Computed values

Calculations on CsTlBr₃ in Pm3̄m, cubic with SevenNet-0 (machine-learned potential) yield a bulk elastic modulus of 17 GPa.

With MACE-MPA-0 (machine-learned potential), we obtain for Ti2CSi in Pmm2 a bulk elastic modulus of 124 GPa.

Calculations on YScGa₂O₆ in P2₁/c, monoclinic with MACE-MPA-0 (machine-learned potential) yield a bulk elastic modulus of 138 GPa.

With GGA-PBE, we obtain for InGaAlP₃ in Imm2, orthorhombic a bulk elastic modulus of 72 GPa.

With PBE+D3(BJ), we obtain for Al2SeS in P-6m2 a bulk elastic modulus of 32 GPa.

With PBE+D3(BJ), we obtain for B₂AsSb in P4̄m2, tetragonal a bulk elastic modulus of 116 GPa.

Calculations on ordered Sn₃PbS₀.₅Se₂.₅Te in Pm, monoclinic with PET-OMat-S (machine-learned potential) yield a bulk elastic modulus of 19 GPa.

With GGA-PBEsol, we obtain for ordered InP₀.₅Sb₀.₅ in P4̄m2, tetragonal a bulk elastic modulus of 52 GPa.

With MACE-MPA-0+D3(BJ) (machine-learned potential), we obtain for AgCu₃O₂ in R3̄m, rhombohedral a bulk elastic modulus of 91 GPa.

With GGA-PBEsol, we obtain for YIn₄N₅ in I4/m, tetragonal a bulk elastic modulus of 173 GPa.

Calculations on AlLa in Pm3̄m, cubic with r²SCAN yield a bulk elastic modulus of 51 GPa.

With Stillinger-Weber (force field), we obtain for Zn₅HgSTe₅ in Cm, monoclinic a bulk elastic modulus of 63 GPa.

With GGA-PBE, we obtain for NaTlZn2F6 in Pmm2 a bulk elastic modulus of 68 GPa.

Calculations on Ni₃Cu₄ in I4/mmm, tetragonal with MACE-MPA-0 (machine-learned potential) yield a bulk elastic modulus of 155 GPa.

With PET-OMat-S (machine-learned potential), we obtain for MnPtF₆ in R3̄, rhombohedral (remark: not the ground state) a bulk elastic modulus of 22 GPa.

Calculations on Pb₂TiSnO₆ in P4mm, tetragonal with rVV10 yield a bulk elastic modulus of 75 GPa.

With LDA, we obtain for zinc-blende Si₀.₅Ge₀.₅ in F4̄3m, cubic a bulk elastic modulus of 81 GPa.

Calculations on WCr₂B₃ in Cmcm, orthorhombic with SevenNet-0 (machine-learned potential) yield a bulk elastic modulus of 315 GPa.

Calculations on MgMnF₄ in Cmmm, orthorhombic with GGA-PBEsol yield a bulk elastic modulus of 99 GPa.

With GGA-PBE, we obtain for Al4Sb3As in P-43m a bulk elastic modulus of 53 GPa.

Calculations on Fe₂PtNi₅ in P4/mmm, tetragonal with PET-OMat-S (machine-learned potential) yield a bulk elastic modulus of 124 GPa.

As measured, CuCl (F-43m) has a bulk modulus of 38.1 GPa (powder, high-pressure neutron diffraction). Calculations on β-CuCl with GFN1-xTB (tight binding) yield a bulk elastic modulus of 59 GPa.

Calculations on rock-salt LuS in Fm-3m with r²SCAN yield a bulk elastic modulus of 113 GPa.

Calculations on ZnGeN₂ in R3̄m, rhombohedral with GGA-PBE yield a bulk elastic modulus of 195 GPa.